DFT results

Experimentally, UPt (Cmcm) has a volume of 21.93 Å³/atom (diffraction).
Task: estimate the LDA result for UPt [Cmcm] (remark: doubtful: this method may have relaxed the cell to another structure than the given one).
Answer: average volume per atom 19.8 Å³/atom

Task: estimate the HSE06 result for NaLi3Ca4Tl4Sn4 [P-43m].
Answer: average volume per atom 26.3 Å³/atom

Q: What does HSE06 give for Cu4LaSb3O4S2Se2 [I4mm]?
A: The average volume per atom is 16.2 Å³/atom.

Q: What does LDA give for RbCuH₂ [Fd3̄m, no. 227]?
A: The average volume per atom is 13.5 Å³/atom.

Task: estimate the r2SCAN result for BaSr₅In₂Ga₂Sn₄ [C2, no. 5].
Answer: average volume per atom 33.4 Å³/atom

Q: What does r2SCAN give for Al2In4N4SbP [Cm]?
A: The average volume per atom is 17.7 Å³/atom.

Experimentally, TiRh3 (Pm-3m) has a volume of 13.96 Å³/atom (diffraction).
Task: estimate the PBEsol result for TiRh₃ [P6₃/mmc, no. 194].
Answer: average volume per atom 13.8 Å³/atom

Q: What does SevenNet-0 (machine-learned potential) give for Ti₂NiPtGe₂ [P4̄m2, no. 115]?
A: The average volume per atom is 16.6 Å³/atom.